crystal  symmetry  method  result  experiment
chalcopyrite ZnSnP2  -  DFT (r2SCAN)  elastic constant C66 56.6 GPa  -
A15 Cr3Ga  -  B3LYP  spin moment of Cr 3.40 μB  -
PbHfO3  Pbam  DFT-PBE  energy of formation -2.50 eV per atom  -
ScNi  Pm-3m  DFT (r2SCAN)  energy of formation -0.46 eV per atom  formation enthalpy -89.3 kJ/mol (give or take 0.024, by direct synthesis calorimetry)